Compound & Space group & System & Functional & Remark & Result & lab value \\
\hline
Fe3Mn2Pt4Cu3 & P2/m & - & PBEsol & - & mass per unit volume 13.39 g/cm3; mean NN distance 2.576 Å; lattice parameter a 5.267 Å; b-axis lattice constant 3.723 Å; c-axis lattice parameter 8.208 Å; β (conventional cell) 105.8 ° & - \\
Al2NP & R3m & P = 8 GPa & TM & - & calculated electronic band gap 0.00 eV & - \\
Fe3Pd3Pt2 & Pmmm & - & SevenNet-0 (machine-learned potential) & - & lowest zone-center optical phonon frequency (negative if imaginary) -60.44 cm-1 & - \\
PbSnSe2 & Amm2 & - & optB86b-vdW & - & calculated direct gap Eg,dir 0.538 eV & - \\
Fe2Co & I4/mmm & - & r²SCAN & - & Poisson's ratio νH in the Hill approximation 0.274; polycrystalline longitudinal sound velocity 6.383 km/s; shear sound speed (polycrystalline) 3.563 km/s; θD from elastic constants 522.9 K & - \\
ordered PbMg0.5Zn0.5Se2 & Pm & fixed Pb2CdZnSe4 cell & HSE06 & - & calculated direct gap Eg,dir 2.543 eV; hole effective mass (harmonic mean over directions) 0.670 m_0 & - \\
ordered In0.25Al0.5Ga0.25Sb0.75As0.25 & Pm & -1% (001) biaxial strain & SevenNet-l3i5 (machine-learned potential) & - & strain energy per atom 1.354 meV per atom; mean biaxial stress (tension positive) -0.731 GPa & - \\
Ir2Ni & P-3m1 & -1.5% (11-20) biaxial strain & r²SCAN & - & volume 12.9 Å^3/atom & - \\
Nb4B2GeSe & P-6m2 & - & r²SCAN & - & volume 15.0 Å^3/atom & - \\
ZrTiPd2Si2 & R3m & +0.8% biaxial strain in the (11-20) plane & DD-r²SCANH & - & onset energy of strong light absorption (abs. coeff. 10/μm) 1.853 eV; reflectance R at λ = 589 nm 54.78 %; 589 nm refractive index 6.073; optical extinction coefficient at a wavelength of 589 nm 1.921; 193 nm refractive index 1.920; optical extinction coefficient at a wavelength of 193 nm 2.587 & - \\
ordered CdSnP0.5Sb1.5 & C2 & +2.4% (001) biaxial strain & PBEsol & - & strain energy per atom 7.480 meV per atom; mean biaxial stress (tension positive) 1.611 GPa & - \\
ordered PbMg0.5Zn1.5S3 & Pm & fixed Cd2MgZn3S6 cell & HSE06 & - & calculated electronic band gap 1.93 eV & - \\
Mn3CuPtNi7 & Pmmm & - & r²SCAN & - & net magnetization 1.31 Bohr magnetons per atom & - \\
U2PdC2 & I4/mmm & - & PBEsol & - & lattice parameter a 3.446 Å; c-axis lattice parameter 12.59 Å; mass per unit volume 13.47 g/cm3; mean NN distance 2.191 Å & - \\
Pb2Cd2SnSe5 & P-1 & P = 3 GPa & r²SCAN & - & CBM effective mass 0.32 m_0 & - \\
Ti5W4 & I4/mmm & - & PET-OMAD-S (machine-learned potential) & - & elastic modulus C44 33.36 GPa; Poisson's ratio νH in the Hill approximation 0.392; polycrystalline longitudinal sound velocity 4.230 km/s; shear sound speed (polycrystalline) 1.783 km/s; θD from elastic constants 238.6 K & - \\
RhCuAl2 & P4/mmm & - & BEEF-vdW & - & volume 13.6 Å^3/atom & - \\
C3H5N5 & P21/c & at 1 GPa & DD-RSH-CAM & - & calculated direct gap Eg,dir 6.997 eV & - \\
IrNiCu9Al & P3m1 & - & PET-OMat-S (machine-learned potential) & - & volume 12.2 Å^3/atom & - \\
Rh4Ni3PtGe4 & P-43m & P = 3 GPa & HSE06 & - & average DOS within approximately ±0.4 eV of the Fermi level 0.342 states/eV per atom & - \\
TiRhP & Pnma & - & LDA & - & calculated electronic band gap 0.00 eV & - \\
Pt3Co3Ni4 & P3m1 & - & PBEsol & - & mass per unit volume 13.61 g/cm3; mean NN distance 2.479 Å; lattice parameter a 2.605 Å; c-axis lattice parameter 20.69 Å; average Pt-site bond length (12 nearest neighbors) 2.669 Å & - \\
ordered InAs0.875Sb0.125 & P-4m2 & - & SevenNet-0 (machine-learned potential) & - & K0 40 GPa & - \\
C28H14O6 & P21/c & P = 8 GPa & PET-OMAD-S+D3(BJ) (machine-learned potential) & - & volume 7.4 Å^3/atom & C28H14O6 (P21/c) at ambient pressure: volume = 10.24 Å³/atom (diffraction) \\
RhCoAl2 & Fm-3m & - & TASK & - & average DOS within approximately ±0.4 eV of the Fermi level 0.346 states/eV per atom & - \\
Ag3GeF7 & R3m & - & PET-MAD-S 1.6 (machine-learned potential) & without LO-TO splitting & top zone-centre optical mode 529 cm-1 & - \\
HfPo & P63/mmc & - & OFR2 & - & formation energy -0.18 eV per atom & - \\
ZrAgZn & P-62m & - & r²SCAN & - & average DOS within approximately ±0.2 eV of the Fermi level 0.757 states/eV per atom; Voigt–Reuss–Hill shear modulus 31.35 GPa; polycrystalline Young's modulus (Hill) 86.29 GPa; elastic modulus C11 147.0 GPa; elastic modulus C12 97.82 GPa; elastic modulus C13 100.9 GPa & - \\
AuCu5P & P4/mmm & - & PBEsol & - & average DOS within approximately ±0.2 eV of the Fermi level 0.375 states/eV per atom & - \\
ZrSi5N8 & I-4 & - & PBEsol & - & volume 10.5 Å^3/atom & - \\
TaPt2S3Se3 & Cm & +3.6% (100) biaxial strain & HSE06+D3(BJ) & - & calculated electronic band gap 0.00 eV & - \\
C6H8N2 & P21/c & P = 1.5 GPa & evGW0@r²SCAN & - & calculated direct gap Eg,dir 5.638 eV & - \\